Crystal	Symmetry	System	Theory	Remark	Result	lab value
VHfN₂	P3m1, trigonal	-	MACE-MPA-0 (machine-learned potential)	-	elastic constant C44 124.4 GPa; Poisson's ratio (Hill average) 0.294; longitudinal speed of sound in a polycrystal 6.184 km/s; transverse speed of sound in a polycrystal 3.342 km/s; elastic Debye temperature 511.1 K	-
39R-SiC	R3m, rhombohedral	-	GGA-PBEsol	-	electron effective mass 0.47 electron masses	SiC (α, P63mc): electron mass 0.6 m_e (averaged effective mass)
Al₃CuTi₂	Cm, monoclinic	+1.5% isotropic strain within the (010) plane	r²SCAN	-	density of states within about 0.2 eV of the Fermi level 0.694 states/eV per atom; energy relative to the unstrained cell 3.497 meV/atom; mean in-plane stress, positive in tension 2.401 GPa	-
Tl-2201 (CuBa₂Tl₂O₆)	I4/mmm, tetragonal	+3% isotropic strain within the (100) plane	GGA-PBEsol	-	density of states within about 0.4 eV of the Fermi level 0.117 states/eV per atom	-
MoRu2Ir2Al4	P3m1	-	GGA-PBEsol	-	volume 16.6 Å³ per atom	-
ordered WS₀.₅Se₁.₅	P3m1, trigonal	uniaxial [11̄00] strain of -1.5%	PBE+D3(BJ)	-	lattice constant a 3.213 Å; lattice constant c 12.65 Å; density 9.262 g/cm³; mean distance to the nearest neighbour 2.483 Å; shortest distance from S to its first shell of neighbours 2.408 Å; longest distance from S to its first shell of neighbours 2.419 Å	-
Ga₂InN₃	Cm, monoclinic	-	PET-OMAD-S+D3(BJ) (machine-learned potential)	-	volume 12.5 Å³ per atom	-
sinoite (Si₂N₂O)	-	-3% isotropic strain within the (010) plane	GGA-PBEsol	-	volume 11.4 Å³ per atom	unstrained Si2N2O (Cmc21): volume 11.76 Å³/atom (diffraction)
Ge7Si3	R3m	+3% biaxial strain in the (0001) plane, other dimensions held	GGA-PBEsol	doubtful	energy relative to the unstrained cell 21.62 meV/atom	-
AgCuSn	I4/mmm	-	PET-OMAD-S (machine-learned potential)	-	formation energy 0.02 eV per atom	-
ordered Hf₀.₂₅Zr₀.₂₅Ti₀.₅S₂	C2/m, monoclinic	-	r²SCAN	-	volume 21.6 Å³ per atom	-
Zn2GeSiN4	P21	-	GGA-PBEsol	-	hole mass (harmonic mean over directions) 0.780 m_e	-